Computed values

| Crystal | Symmetry | Theory | HSE06 refractive index | HSE06 birefringence | experimental value |
|---|---|---|---|---|---|
| zinc selenocyanate | P2<sub>1</sub>2<sub>1</sub>2<sub>1</sub> | HSE06, on the structure from r²SCAN, of the electrons alone, at long wavelengths | 1.722 | 0.286 | - |
| CsNb<sub>2</sub>O<sub>6</sub>H | Cc | HSE06, on the structure from r²SCAN, of the electrons alone, at long wavelengths | 1.979 | 0.040 | - |
| calcium chlorite | C2/m | HSE06, on the structure from r²SCAN+rVV10, of the electrons alone, at long wavelengths | 1.737 | 0.320 | - |
| RbLuF4 | Cmcm | HSE06, on the structure from r²SCAN, of the electrons alone, at long wavelengths | 1.383 | 0.008 | - |
| CuKSe | P6<sub>3</sub>/mmc | HSE06, on the structure from r²SCAN+rVV10, of the electrons alone, at long wavelengths | 2.291 | 0.559 | - |
| cubic Cs3AlF6 | Fm-3m | HSE06, on the structure from r²SCAN, of the electrons alone | 1.471 | 0.000 | - |
| thallium(I) hexafluorosilicate | Fm-3m | HSE06, on the structure from r²SCAN, of the electrons alone, at long wavelengths | 1.570 | 0.000 | refractive index = 1.546 (powder, at 589 nm, grain immersion in white light) |
| lithium disilicate | Ccc2 | HSE06, on the structure from r²SCAN+rVV10, of the electrons alone, at long wavelengths | 1.541 | 0.013 | refractive index = 1.558 (low-temperature form, at 589 nm, greatest principal value) |
| Hg<sub>2</sub>BiCaF<sub>7</sub> | P1 | HSE06, on the structure from r²SCAN, of the electrons alone, at long wavelengths | 1.710 | 0.249 | - |
| KCa4(BO3)3 | Ama2 | HSE06, on the structure from r²SCAN, of the electrons alone, at long wavelengths | 1.698 | 0.038 | - |
| beryllium aluminum oxide | R32 | HSE06, on the structure from r²SCAN, of the electrons alone | 1.488 | 0.036 | BeAl2O4 (chrysoberyl, Pnma): refractive index = 1.74 (at 589 nm, birefringent), size of the birefringence = 0.009 (single crystal, at 589 nm) |
| LiBe<sub>2</sub>BO<sub>3</sub>F<sub>2</sub> | R32 | HSE06, on the structure from r²SCAN+rVV10, of the electrons alone, at long wavelengths | 1.328 | 0.091 | - |
| sodalite-type Al<sub>3</sub>Li<sub>4</sub>Si<sub>3</sub>O<sub>12</sub>Cl | - | HSE06, on the structure from r²SCAN+rVV10, of the electrons alone, at long wavelengths | 1.524 | 0.000 | - |